First-principles data

compound  space group  case  functional  remark  result  lab value
zirconium tantalum silicide (ZrTaSi)  P4/nmm  -  HSE03+SOC  -  DOS within ~0.4 eV of E_F 0.372 states/eV per atom  -
intermetallic Ag2Cu3In  P3m1  Ni-for-Ag substitution (NiAg) (site 3 of 4), 1-in-16 replacement  PBEsol  -  DOS within ~0.4 eV of E_F 0.329 states/eV per atom  -
intermetallic TaW2Mo5  I4/mmm  -  AM05  -  DOS within ~0.4 eV of E_F 0.499 states/eV per atom  -
intermetallic Sr2PdZn  R3m  neutral antisite Zn on the Pd sublattice (ZnPd), 28 atoms/cell  r2SCAN+D3(BJ)-ATM  -  DOS within ~0.4 eV of E_F 0.635 states/eV per atom  -
Sc8Se7N  I4/mmm  far pair  PBEsol  -  DOS within ~0.4 eV of E_F 0.550 states/eV per atom  -
intermetallic Rh4GaAl3  P4/mmm  Au-for-Rh substitution (AuRh), 1-in-16 replacement  HSE06  -  DOS within ~0.4 eV of E_F 0.304 states/eV per atom  -
YHf5N6  C2/m  neutral Hf vacancy (site 2 of 3), 36-atom cell  r2SCAN  -  DOS within ~0.4 eV of E_F 0.220 states/eV per atom  -
barium ruthenium iron oxide (Ba3RuFe2O9)  P-3m1  Re-for-Fe substitution (ReFe), 1-in-4 replacement  r2SCAN+rVV10  -  DOS within ~0.4 eV of E_F 0.193 states/eV per atom; spin polarization around the Fermi energy -51.88 %; total spin moment per cell 18.88 Bohr magnetons; maximum spin magnetic moment on a single atom 3.950 Bohr magnetons  -
Pt4S3Se3Te2  Cm  -  r2SCAN+D3(BJ)  -  DOS within ~0.4 eV of E_F 0.272 states/eV per atom  -
Y8Ge5Te  I-4  neutral C interstitial (C_{i}), 28 atoms/cell  PBEsol  -  DOS within ~0.4 eV of E_F 0.522 states/eV per atom  -
intermetallic MoAl12  Im-3  W-for-Mo substitution (WMo), 1-in-4 replacement  PBEsol  doubtful  DOS within ~0.4 eV of E_F 0.321 states/eV per atom  -
L21 TaCo2Al  -  -  r2SCAN+rVV10  -  DOS within ~0.4 eV of E_F 0.219 states/eV per atom; spin polarization around the Fermi energy 96.91 %; maximum spin magnetic moment on a single atom 1.169 Bohr magnetons  ordered moment = 0.75 μB (for Co)
V3P  Pm-3n  neutral P vacancy, 32-atom cell  PBEsol  doubtful: the average over energy may be far from the value at the Fermi level itself, and can even change the other way  DOS within ~0.4 eV of E_F 1.002 states/eV per atom  -
intermetallic V3Cr5  P4/mmm  neutral O interstitial (O_{i}), 32 atoms/cell  PBEsol  -  DOS within ~0.4 eV of E_F 0.651 states/eV per atom  -
Ag9Al2Sn  P4/mmm  -  PBEsol+D3(BJ)  -  DOS within ~0.4 eV of E_F 0.298 states/eV per atom  -
Ba2IrGaN  P4/mmm  Bi substituting for Ir, 1 in 6  PBEsol  -  DOS within ~0.4 eV of E_F 0.609 states/eV per atom  -
AlB2-type YB2  P6/mmm  Cr-for-Y substitution (CrY), 1-in-8 replacement  PBEsol+SOC  -  DOS within ~0.4 eV of E_F 0.304 states/eV per atom; total spin moment per cell 0.975 Bohr magnetons; maximum spin magnetic moment on a single atom 1.438 Bohr magnetons; magnitude of the largest atomic orbital magnetic moment 0.002 Bohr magnetons  -
intermetallic SrNi3  R-3m  -  SOGGA11  -  DOS within ~0.4 eV of E_F 1.250 states/eV per atom; spin polarization around the Fermi energy -24.55 %; maximum spin magnetic moment on a single atom 0.345 Bohr magnetons  -
CaCuO2  P4/mmm  Ni substituting for Cu, 1 in 8  HSE06  doubtful: the cells may be in different spin or electronic states, so their differences needn't come from the stated change  DOS within ~0.4 eV of E_F 0.000 states/eV per atom  -
silver manganese aluminum sulfide (Ag2MnAlS4)  I-4  neutral Ag vacancy defect (VAg) (site 2 of 2), 32 atoms/cell  HSE06  doubtful: the average over energy may be far from the value at the Fermi level itself, and can even change the other way  DOS within ~0.4 eV of E_F 0.299 states/eV per atom  -
scandium palladium sulfide (ScPd5S)  P4/mmm  neutral Sc self-interstitial (Sc_{i}), 28 atoms/cell  r2SCAN+rVV10+SOC  -  DOS within ~0.4 eV of E_F 0.358 states/eV per atom  -
BaSrRh2Co2Sn4  Imma  -  r2SCAN+rVV10  -  DOS within ~0.4 eV of E_F 0.759 states/eV per atom; ΔH_mix relative to BaRhCoSn2 (P4/nmm) and SrRhCoSn2 (P4/nmm) 2.633 meV/atom  -
Ti2CuAl3  P3m1  Pb substituting for Al (site 2 of 3), 8.33% Pb  r2SCAN  -  DOS within ~0.4 eV of E_F 0.706 states/eV per atom  -
intermetallic Nb3Mo3PtAl  R3  -  OFR2  -  DOS within ~0.4 eV of E_F 1.061 states/eV per atom  -